Simulation summary

Ge₂SSe in Pmn2₁, neutral antisite selenium on the sulfur sublattice, 32 atoms per supercell by PBE0@PBE -> theoretical widest gap near the Fermi level 1.991 eV, theoretical gap between filled and empty levels 1.991 eV; vs measured: undoped Ge2SSe (alloy, Pnma): band gap = 1.28 eV (optical absorption)
CaZn₃O₄ in Amm2, nitrogen atom occupying an oxygen lattice site (next to 2 Ca and 2 Zn), x_N = 12.5% by HSE06@PBE -> theoretical widest gap near the Fermi level 2.406 eV, theoretical gap between filled and empty levels 2.406 eV, net spin moment of the cell 1 μB, largest spin moment on one atom 0.282 μB
SiPCl in P1 by r²SCAN+D4 -> theoretical widest gap near the Fermi level 0.796 eV, theoretical gap between filled and empty levels 0.796 eV
galena (PbS) by HSE06@PBE -> theoretical widest gap near the Fermi level 0.882 eV, theoretical gap between filled and empty levels 0.882 eV; vs measured: band gap = 0.4 eV (galena)